We ran PBEsol on a two-dimensional (2D) nanosheet of ZnSiCl6 and found that its hole conductivity effective mass (directional harmonic mean) is 1.830 m_e.
We ran PET-OMat-S (machine-learned potential) on AuIn4 in Ccce and found that its polycrystalline shear modulus in the Voigt-Reuss-Hill approximation is 6.68 GPa, its Hill-averaged Young's modulus is 19.05 GPa, its νH is 0.426, its vL (polycrystal) is 2.487 km s⁻¹, its polycrystalline transverse sound velocity is 0.894 km s⁻¹ and its Debye temperature derived from elastic moduli is 102.0 K.
We ran PW91 on the (11-20) facet of δ-tungsten mononitride in P-6m2 (8.5 Å film) and found that its near-Fermi-level density of states (DOS, window half-width ≈ 0.2 eV) is 0.492 states/eV per atom.
When the neutral V_N defect (next to 2 Al and 2 Sc) in ScAl3N4 in Pmm2 (32-atom cell) is calculated with PBE, the M_tot per cell is 0.999 Bohr magnetons and the maximum local spin moment is 0.148 Bohr magnetons.
When a neutral Ti-on-Hf antisite in HfTi2N3 in I4/mmm (30-atom cell) is calculated with LDA, the near-Fermi-level density of states (DOS, window half-width ≈ 0.4 eV) is 0.403 states/eV per atom.
We ran MACE-MPA-0 (machine-learned potential) on Tl6Al2Ga4S3Se9 in Cm (remark: doubtful: it includes the strain energy of another functional's geometry) and found that its mixing energy relative to Tl2Ga2SSe3 and Tl2Al2SSe3 in the P3m1 structure is -6.550 meV per atom.
As measured, bulk OsP2 (Pnnm) has a band gap of 1.13 eV (powder, 298 K, diffuse reflectance). We ran r²SCAN on the (010) facet of marcasite-type osmium diphosphide (14.7 Å film) and found that its calculated energy band gap is 0.73 eV.
We ran PBEsol on the (110) facet of AgCu2Al3 in P2/m (9.5 Å film) and found that its surface formation energy is 0.87 J/m2.
We ran PBEsol on YSi2TaO8 in I-4 and found that its V/N is 9.9 A^3/atom.
We ran PBEsol on Au3CuIn2 in P4mm and found that its V/N is 17.7 A^3/atom.
We ran PBE+D3(BJ) on a two-dimensional (2D) nanosheet of Ge2CO2 in I-4m2 (5 layers) and found that its ionization potential (IP) is 7.51 eV.
When Li6VBr4Cl4 in I4/mmm is calculated with r²SCAN, the effective mass of electrons is 1.42 m_e.
When Si2CGe in P3m1 is calculated with r²SCAN, the near-Fermi-level density of states (DOS, window half-width ≈ 0.2 eV) is 0.179 states/eV per atom and the average vF is 4.718 10⁵ m/s.
When the (010) facet of ScNb2VB4 in Amm2 (6.6 Å film) is calculated with RPBE, the WF is 3.30 eV.
We ran PBE on VCr3Te6 in R-3 and found that its calculated density is 6.405 g/cc, its nearest-neighbor distance averaged over all atoms is 2.735 angstrom, its length of lattice vector a is 6.930 angstrom, its lattice parameter c is 18.18 angstrom, its avg. distance from V to its 6 NNs is 2.758 angstrom and its avg. distance from Cr to its 6 NNs is 2.745 angstrom.
We ran PBEsol on the neutral V_As defect in Mg2AsH in P4/mmm (32-atom cell, from the pure elements) and found that its energy of formation is 2.94 eV.
When the Fe_Ni defect in PtNiTe2 in R3m (under +1% of biaxial strain in the (0001) plane, 14.3% Fe) is calculated with vdW-DF, the near-Fermi-level density of states (DOS, window half-width ≈ 0.4 eV) is 0.575 states/eV per atom, the spin polarisation near the Fermi level is -6.80 %, the M_tot per cell is 2.546 Bohr magnetons and the maximum local spin moment is 2.540 Bohr magnetons.
We ran HSE06 on a slab cut parallel to the (10-10) plane of zinc(II) selenide (about 10 Å thick) and found that its ionization potential (IP) is 6.25 eV.
When a neutral H interstitial in rutile NiF2 in P42/mnm (24-atom cell, F-rich) is calculated with SCAN (remark: doubtful: it includes the strain energy of another functional's geometry), the energy of formation is 2.65 eV.
We ran PBEsol on the neutral Sb_In defect (next to 4 Sb) in In3AsSb2 in P3m1 (24-atom cell) and found that its avg. 1NN radial relaxation around the defect (+ outward, − inward) is 0.121 angstrom and its greatest distance moved by any host atom is 0.169 angstrom.
Experiment gives MoTe2 (P63/mmc) an optical gap of 1.1 eV (nanostructure, 1 layer, absorption spectrum). We ran HSE06@PBE on a two-dimensional (2D) nanosheet of 2H-molybdenum ditelluride (3 layers) and found that its calculated energy band gap is 1.30 eV.
We ran r²SCAN on SrAg2Si2 in I4/mmm and found that its near-Fermi-level density of states (DOS, window half-width ≈ 0.4 eV) is 0.294 states/eV per atom.
When the neutral H_i defect in MgSnAs2 in R3m (28-atom cell) is calculated with PBE (remark: doubtful: the average over energy may be far from the value at the Fermi level itself, and can even change the other way), the near-Fermi-level density of states (DOS, window half-width ≈ 0.4 eV) is 0.131 states/eV per atom.
We ran MACE-MPA-0 (machine-learned potential) on the (110) facet of B2 rhodium aluminide (6.4 Å film) and found that its surface formation energy is 1.87 J/m2.
We ran GW (G0W0@PBE) on Al4SbAs2P in P-42m and found that its calculated energy band gap is 1.17 eV.
We ran PBE+D3(BJ) on the (10-10) facet of wurtzite lithium iodide (15.8 Å film) and found that its surface formation energy is 0.25 J/m2.
When CaSiGe in R3m is calculated with PBEsol, the elastic modulus C13 is 25.88 GPa, the elastic modulus C33 is 125.8 GPa, the elastic modulus C44 is 43.64 GPa, the νH is 0.204, the vL (polycrystal) is 5.916 km s⁻¹ and the polycrystalline transverse sound velocity is 3.609 km s⁻¹.
When a sheet of HfZr2SnSe8 in C2/m (2 layers) is calculated with PBE+D3(BJ), the near-Fermi-level density of states (DOS, window half-width ≈ 0.2 eV) is 0.090 states/eV per atom.
When Al5InWO12 in P1 is calculated with PBE (remark: doubtful), the hole conductivity effective mass (directional harmonic mean) is 3.339 m_e.
In the lab, Ta2O5 (phase not stated) shows an electron affinity of 3.3 eV. We ran PBE on the (010) surface of Ta2O5 in Pmmn (13.1 Å film) and found that its electron affinity is 4.42 eV.
We ran PBE on a neutral H interstitial in Ge2SiC3 in Cm (36-atom cell, from the pure elements) and found that its energy of formation is 1.78 eV.
When a two-dimensional (2D) nanosheet of antimony sulfide in P-3m1 (1 layer) is calculated with revPBE, the effective mass of electrons is 0.16 m_e.